USb2 (P4/nmm) by DFT (PBEsol) => volume 25.7 Å³/atom [measured: volume = 26.59 Å³/atom (diffraction)]
V2MoO6 (P-31m), +2.4% biaxial strain in the (0001) plane by CHGNet 0.3.0 (machine-learned potential) => volume 10.9 Å³/atom
COS (R3m) by rVV10 => volume 20.2 Å³/atom
trigonal BaSi2 (P-3m1) by vdW-DF-C09 => volume 25.1 Å³/atom [measured: volume = 25.20 Å³/atom (diffraction)]
rock-salt NpS, +0.8% isotropic strain within the (001) plane by HSE12s (remark: doubtful: the cells may be in different spin or electronic states, so their differences needn't come from the stated change) => volume 21.8 Å³/atom
Au5FCl4 (I4/mmm) by r2SCAN meta-GGA => volume 27.7 Å³/atom
WSeS (Imm2) by HSE06+D3 => volume 19.1 Å³/atom
cubic KMnCl3 by HISS => volume 25.5 Å³/atom
zircon LuVO4 by PET-MAD-S 1.6 (machine-learned potential) => volume 12.7 Å³/atom [measured: volume = 12.80 Å³/atom (298 K, diffraction)]
Sc4In3N7 (I4/mmm), I4/mmm order with 19% unlike pairs by r2SCAN meta-GGA => volume 12.0 Å³/atom
CuZrP2 (P4/nmm) by r2SCAN+D3(BJ)-ATM => volume 14.9 Å³/atom
Ag2CdSnSSe3 (Amm2) by DFT (PBEsol) => volume 26.4 Å³/atom
Fe2BiSbO8 (Immm) by DFT (PBEsol) => volume 11.1 Å³/atom
Pt4Ag3Sn (I4/mmm) by SG4 => volume 16.0 Å³/atom
WMoC (Pca21), -0.8% uniaxial strain along [001] by MACE-MPA-0 (machine-learned potential) => volume 12.5 Å³/atom
TaZr2TiN2 (Amm2) by DFT (PBEsol) => volume 14.2 Å³/atom
In2Ge5 (R-3m) by DFT (PBEsol) => volume 20.9 Å³/atom
Sr2TeSeV4O16 (C2/m), +1% uniaxial deformation along [100] by MACE-MPA-0+D3(BJ) (machine-learned potential) => volume 15.5 Å³/atom
Hf3NiN (Cmcm) by HSE06 hybrid DFT => volume 15.6 Å³/atom
Ba2IrO4 (I4/mmm), +0.8% biaxial strain in the (100) plane by HSE06 hybrid DFT => volume 15.2 Å³/atom
PtAg4In (P-6m2) by MACE-MPA-0 (machine-learned potential) => volume 18.5 Å³/atom
MoRh4 (I4/mmm) by HSE06 hybrid DFT => volume 13.8 Å³/atom
YNaGe2S4 (P2/m) by DFT-LDA => volume 20.0 Å³/atom
ZrSeS (P-4m2), +0.5% uniaxial strain along [100] by DFT (PBEsol) => volume 23.9 Å³/atom